Calculated properties

Task: estimate the WC result for monoclinic ordered HgSe0.4Te0.6 [Cm].
Answer: computed band gap 0.0 eV

Q: What does LAK give for anti-Ruddlesden-Popper Sr4P2O?
A: The computed band gap is 1.8 eV.

Q: What does optB88-vdW give for hexagonal hafnium disilicide (HfSi2) [P6/mmm]?
A: The computed band gap is 0.0 eV.
In experiments on HfSi2 (Cmcm), the band gap is 0 eV (metallic, no gap).

Q: What does HSE06@PBE give for CuAu-ordered GaP0.5As0.5 (+0.5% biaxial strain parallel to (001))?
A: The computed band gap is 1.5 eV.
In experiments on unstrained GaP0.5As0.5 (alloy, F-43m), the band gap is 2.0 eV (300 K).

Q: What does HSE06@PBE give for tetragonal Ba2SrSn3O9 [P4/mmm]?
A: The computed band gap is 2.8 eV.

Q: What does GGA-PBE give for monoclinic Na5LiF6 [C2/m] (uniaxial strain ∥ [100]: -1%)?
A: The computed band gap is 6.3 eV.

Task: estimate the GGA-PBE result for monoclinic GeSi2O6 [C2] (uniaxial strain ∥ [001]: -0.75%).
Answer: computed band gap 4.6 eV

Q: What does LDA (VWN) give for monoclinic TiMoS4 [Pm]?
A: The computed band gap is 0.0 eV.

Task: estimate the GGA-PBEsol result for rhombohedral B7N4P3 [R3m] (+1.5% biaxial strain parallel to (0001)).
Answer: computed band gap 0.0 eV

Task: estimate the r²SCAN result for trigonal BVC2 [P3m1].
Answer: computed band gap 0.0 eV

Q: What does PBE+D2 give for YCl [R-3m]?
A: The computed band gap is 0.0 eV.

Q: What does GLLB-SC give for a two-dimensional structure of calcium chloride (CaCl2) (+2.4% equibiaxial in-plane strain)?
A: The computed band gap is 10.2 eV.

Q: What does HSE06@PBE give for orthorhombic SnGe2O6 [C222]?
A: The computed band gap is 4.1 eV.

Task: estimate the HSE06@PBE result for orthorhombic lead selenide (PbSe) [Cmcm] (lattice fixed to that of PbS).
Answer: computed band gap 0.9 eV
In the lab, unstrained PbSe (phase not stated) shows a band gap of 0.27 eV (bulk).

Task: estimate the GGA-PBEsol result for rhombohedral ordered Mg0.4Zn0.6O [R3m] (uniaxial strain ∥ [0001]: -3%).
Answer: computed band gap 1.3 eV
Experimentally, Mg0.4Zn0.6O (alloy, wurtzite, P63mc) has an optical gap of 4.35 eV (film, 298 K, direct-gap plot, excitonic edge, barrier layer, optical transmittance).

Q: What does PBEsol+D3 give for monoclinic H3TeCCl3 [P21/c] (uniaxial strain ∥ [010]: -2%)?
A: The computed band gap is 2.9 eV.